## tetragonal ordered Pd5AuSe0.5S0.5 in I4/mmm, +1% axial strain in the [001] direction
mTASK results
electronic density of states near the Fermi level (within about 0.4 eV): 0.568 states/eV per atom

## orthorhombic Ni2Co3Fe3 in Fmmm
HSE06 results
calculated energy gap: 0.0 eV

## orthorhombic CuPdRhZr in Pmmm
LDA results
electronic density of states near the Fermi level (within about 0.2 eV): 0.193 states/eV per atom
mean Fermi velocity ⟨vF⟩: 4.268 10⁵ m/s

## monoclinic Ta2BaSe2S4 in Cm
r²SCAN results
cell volume per atom: 28 Å³/atom

## hexagonal CoNi3 in P63/mmc, -2.4% (0001) biaxial strain
PBEsol results
lattice strain Δd/d0 of the (0001) planes: 1.588 %

## monoclinic K2TeBr4I2 in C2/m, -1% (010) biaxial strain
r²SCAN results
directionally averaged hole effective mass (harmonic mean): 1.138 m_0
elastic strain energy: 0.583 meV atom⁻¹
average in-plane stress (tensile positive): -0.219 GPa

## rhombohedral Y2LaB6 in R-3m, +3% (0001) biaxial strain
HSE06 results
calculated energy gap: 0.0 eV

## PdNiPtSi2 in Pmc21, +2.4% biaxial strain in the (100) plane, other dimensions held
PBEsol results
electronic density of states near the Fermi level (within about 0.2 eV): 0.167 states/eV per atom
elastic strain energy: 19.26 meV atom⁻¹
average in-plane stress (tensile positive): 9.097 GPa

## Zr3Ru2Cu in Cmmm
r²SCAN results
crystallographic density Dx: 8.607 g/cm3
mean NN distance: 2.819 angstrom
unit-cell parameter a: 4.610 angstrom
unit-cell edge length b: 13.91 angstrom
unit-cell parameter c: 3.245 angstrom
average distance from the Ru site to its 8 nearest neighbors: 2.824 angstrom

## tetragonal Al2ZnGeN4 in I-42m
PBEsol results
K0: 193 GPa

## hexagonal AlInO3 in P63/mmc
PBEsol results
arithmetic mean of the Voigt and Reuss shear moduli: 91.25 GPa
aggregate Young's modulus Y (VRH): 237.1 GPa
C11: 298.6 GPa
C12: 151.7 GPa
C13: 138.7 GPa

## zinc-blende ZnS
r²SCAN results
cell volume per atom: 20 Å³/atom
measured: volume 19.09 Å³/atom (diffraction)

## tetragonal Zn2Ni9Fe in P4/mmm, external pressure of 5 GPa
r²SCAN results
cell volume per atom: 11 Å³/atom

## orthorhombic MnNb5 in Cmmm
LAK results
calculated energy gap: 0.0 eV

## monoclinic Sn2In4Ag2Au3Cu in C2
HSE06 results
remark: doubtful: it includes the strain energy of another functional's geometry
E − E(Fmm2 ordering): 1.137 meV atom⁻¹

## Ca4AgSnN2 in Amm2
r²SCAN results
cell volume per atom: 21 Å³/atom

## rhombohedral Ag3NiCo4 in R-3m, lattice parameters set to Co4NiCu3 values
PBEsol results
electronic density of states near the Fermi level (within about 0.2 eV): 1.005 states/eV per atom
spin polarisation in the vicinity of the Fermi level: -75.79 %
largest local spin magnetic moment μ_spin: 1.613 μB

## chalcopyrite ZnGeAs2 in I-42d, at 0.5 GPa
vdW-DF2 results
K0: 47 GPa

## Ag3VO4 in P-43m, on the lattice of Ag3PO4
HSE06 results
calculated energy gap: 1.6 eV

## monoclinic SnZnY2N4 in Pm
PET-OMAD-S (machine-learned potential) results
remark: without LO-TO splitting
top zone-centre optical mode: 612 cm^-1

## GeSi3 in P-4m2
MN15 results
calculated energy gap: 2.2 eV

## rhombohedral ZrMnY2S6 in R3, 120° spin spiral
LDA+U results
magnetization M: 0.0 μB/atom

## monoclinic GeCu2O4 in C2/c, -0.5% (110) biaxial strain
MACE-MPA-0 (machine-learned potential) results
remark: doubtful: it relaxed to a cell whose proportions differ from the given one's by over 8%
elastic strain energy: 0.208 meV atom⁻¹
average in-plane stress (tensile positive): -0.553 GPa

## InTlCl6 in R-3
SOGGA11 results
arithmetic mean of the Voigt and Reuss shear moduli: 9.14 GPa
aggregate Young's modulus Y (VRH): 24.08 GPa
C11: 31.23 GPa
C12: 12.48 GPa
C13: 17.99 GPa

## orthorhombic ordered Ba0.5Sr0.5Ga3Al0.5In0.5 in Imm2
r²SCAN results
remark: doubtful
electronic density of states near the Fermi level (within about 0.4 eV): 0.291 states/eV per atom

## rhombohedral NbHfVS6 in R3
LDA results
calculated energy gap: 0.0 eV

## MoRuCo in P63/mmc
RPA@r²SCAN results
heat of formation: 0.1 eV per atom

## Fe3Ir2PdNi6 in Pmm2, -1.2% biaxial strain in the (001) plane
SevenNet-l3i5 (machine-learned potential) results
elastic strain energy: 2.617 meV atom⁻¹
average in-plane stress (tensile positive): -2.910 GPa

## monoclinic C6H2F4 in P21/c
rVV10 results
remark: doubtful
unit-cell parameter c: 6.138 angstrom
measured: a = 4.472, b = 10.285, c = 6.342 Å (single crystal, 135 K, single-crystal diffraction, on the paper's own axes)

## L10 FePt in P4/mmm
r²SCAN+rVV10 results
remark: not the ground state
cell volume per atom: 14 Å³/atom
measured: volume 13.70 Å³/atom (diffraction)

## fergusonite NbLuO4
PBEsol results
crystallographic density Dx: 7.854 g/cm3
mean NN distance: 1.945 angstrom
unit-cell parameter a: 6.941 angstrom
unit-cell edge length b: 10.78 angstrom
unit-cell parameter c: 5.026 angstrom
conventional unit-cell parameter β: 131.7 deg
measured: a = 6.981, b = 10.827, c = 5.041 Å (single crystal, single-crystal X-ray diffraction, on the paper's own axes)

## tetragonal Pt3FeY2Si4 in P-4m2
PBEsol+DMFT results
calculated energy gap: 0.0 eV